Computed values

V₂STe₃ (#164) by r2SCAN+rVV10 -> magnetic moment per atom 0.33 Bohr magnetons per atom
Sb2CrO2Te3 (I4/mmm), on the lattice of Sb2CrO2Se3 by HISS -> magnetic moment per atom 0.40 Bohr magnetons per atom
Cd2MnS3 (P63mc), +2% biaxial strain in the (11-20) plane by WC (remark: not the ground state) -> magnetic moment per atom 0.83 Bohr magnetons per atom
Ti2Au3 (C2/m) by HSE06 -> magnetic moment per atom 0.63 Bohr magnetons per atom
Gd3ScO (Pm-3m), +2.4% biaxial strain in the (001) plane by rMS-RPBEl (remark: not the ground state) -> magnetic moment per atom 4.46 Bohr magnetons per atom
LaNiO2 (P4/mmm) by MN15-L (remark: doubtful) -> magnetic moment per atom 0.17 Bohr magnetons per atom
RuYO₃ (#62) by AM05 -> magnetic moment per atom 0.18 Bohr magnetons per atom
Cr₂Sr₂OSe₂F₂ (#139), at 12 GPa by LDA -> magnetic moment per atom 0.56 Bohr magnetons per atom
MnAuPt₆ (#225) by WC (remark: not the ground state) -> magnetic moment per atom 0.60 Bohr magnetons per atom
Heusler Co₂TiGe, under biaxial strain of +1% in the (110) plane by r²SCAN -> magnetic moment per atom 0.50 Bohr magnetons per atom [experiment: unstrained Co2TiGe (L2_1, Fm-3m): saturation moment per atom = 0.485 μB]
NiHg (#221), at the lattice parameters of AuNi by r²SCAN -> magnetic moment per atom 0.00 Bohr magnetons per atom
GaCuNi₂ (#123), at the lattice parameters of Pt₂CuGa by LDA (VWN) -> magnetic moment per atom 0.00 Bohr magnetons per atom
gamma′-Ni3Al (Pm-3m), +1.2% biaxial strain in the (110) plane by HSE06 -> magnetic moment per atom 0.31 Bohr magnetons per atom [experiment: unstrained Ni3Al (Pm-3m): saturation moment per atom = 0.0563 μB (magnetization measurement)]
NbTiO₄ (#119) by GGA-PBEsol (remark: doubtful: it relaxed to a cell whose proportions differ from the given one's by over 8%) -> magnetic moment per atom 0.09 Bohr magnetons per atom
AgV₃ (#223) by HSE06 -> magnetic moment per atom 0.64 Bohr magnetons per atom
CoIr₃ (#221), at the lattice parameters of Ir₃Rh by HSE06 -> magnetic moment per atom 0.84 Bohr magnetons per atom
Ir₃Mn (#123), under biaxial strain of +0.75% in the (110) plane by GGA-PBEsol (remark: not the ground state) -> magnetic moment per atom 0.00 Bohr magnetons per atom
Fe₂Na₂OSe₂ (#139) by LDA -> magnetic moment per atom 1.07 Bohr magnetons per atom
hcp cobalt (#194), +1.5% shear, axes [1-100] and [0001] by HSE06 (remark: doubtful: it relaxed to a cell whose proportions differ from the given one's by over 8%) -> magnetic moment per atom 2.15 Bohr magnetons per atom [experiment: unstrained Co (P63/mmc): saturation moment per atom = 1.72 μB (from saturation magnetisation)]
V₂W₂SSe₇ (#156) by HSE06 -> magnetic moment per atom 0.17 Bohr magnetons per atom
B20 manganese monosilicide (#198) by LDA -> magnetic moment per atom 0.52 Bohr magnetons per atom [experiment: saturation moment per atom = 0.2 μB (cubic B20, single crystal, SQUID magnetometry)]
OsFrF₆ (#148) by HISS -> magnetic moment per atom 0.38 Bohr magnetons per atom
Ni₇Mn (#225), under biaxial strain of -1.5% in the (001) plane by HSE06 (remark: doubtful: the cells may be in different spin or electronic states, so their differences needn't come from the stated change) -> magnetic moment per atom 1.14 Bohr magnetons per atom
Ni₅Cr (#65) by HSEsol (remark: doubtful: the cell isn't fully relaxed) -> magnetic moment per atom 1.23 Bohr magnetons per atom